compound & space group & system & theory & remark & total magnetic moment per atom [μB/atom] & experiment \\
\hline
CoAl7 & P-6m2 & - & PBEsol & - & 0.04 & - \\
Mn2PdZn & P4/mmm & - & PBE & not the ground state & 1.94 & - \\
CsCrP2Se7 & C2 & - & r2SCAN & - & 0.27 & - \\
ReSeTe & P-6m2 & in the WSeTe lattice & rev-vdW-DF2 & - & 0.07 & - \\
TiW & P4/mmm & - & PBEsol & doubtful & 0.07 & - \\
CdNiO2 & P3m1 & in the CdZnO2 lattice & PBEsol & - & 0.50 & - \\
PdNi & R-3m & +1.5% biaxial strain in the (0001) plane, other dimensions held & PBE & - & 0.54 & - \\
Rb2Mn2O3 & I213 & - & PBE+U & - & 0.00 & - \\
NiZnMn4O8 & C2/m & - & PBE+U & - & 0.14 & - \\
Mg3Mn2In & Fd-3m & - & PBE & - & 1.15 & - \\
CsRbFe4As4 & Cmmm & (100) biaxial strain, ε = -1.2% & PBE & - & 0.33 & - \\
Fe3Pd & P-6m2 & - & PBE & - & 2.11 & - \\
FeRhNi2 & P3m1 & - & PBE & - & 1.19 & - \\
Fe3CoTe4 & P-4m2 & ε_biax = +3% in the (001) plane, all other strains zero & rev-vdW-DF2 & - & 0.60 & - \\
Fe2VAs3O12 & Cmm2 & - & PBE+U & - & 0.11 & - \\
manganese monotelluride & P63/mmc & - & PBEsol & not the ground state & 1.85 & - \\
manganese(II) niobate & P42/mnm & - & HSE06 & - & 0.56 & - \\
MnCoNi2 & F-43m & - & PBE & - & 1.55 & - \\
VPt3 & Pm-3m & - & PBE & - & 0.33 & saturation moment per atom 0.025 μB (4.2 K, high-field magnetization to 150 kOe) \\
ZrFe6Ge6 & P6/mmm & [1-100]–[11-20] shear strain: +3% & PBE & - & 0.86 & - \\
TaNb2Co3 & P4/mmm & spins ferromagnetic & PBEsol & - & 0.84 & - \\
CoNiSn2 & Pmm2 & - & LDA & - & 0.07 & - \\
LiAgFeTe2 & C2/m & at p = 6 GPa & LDA & not the ground state & 0.58 & - \\
CuGaCr2Se6 & R3 & - & PBE & - & 0.43 & - \\
C15 ZrMn2 & Fd-3m & - & PW91 & - & 0.50 & - \\
La2FeTiO6 & P4/mmm & at p = 1.5 GPa & PBE & - & 0.33 & - \\
RuAg & Cmmm & at p = 6 GPa & PBE & doubtful & 0.24 & - \\
CuNi2I6 & - & freestanding sheet & r2SCAN & doubtful & 0.51 & - \\
Pb2CuTeO6 & I4/m & (001) biaxial strain, ε = +2% & r2SCAN & - & 0.10 & - \\
Pb2MnVO6 & Pmm2 & - & RPBE & - & 0.36 & - \\
MnFePd6 & Fm-3m & - & PBE & - & 1.11 & - \\
Mn2Fe4HgGe & R-3m & - & PBE & not the ground state & 1.43 & - \\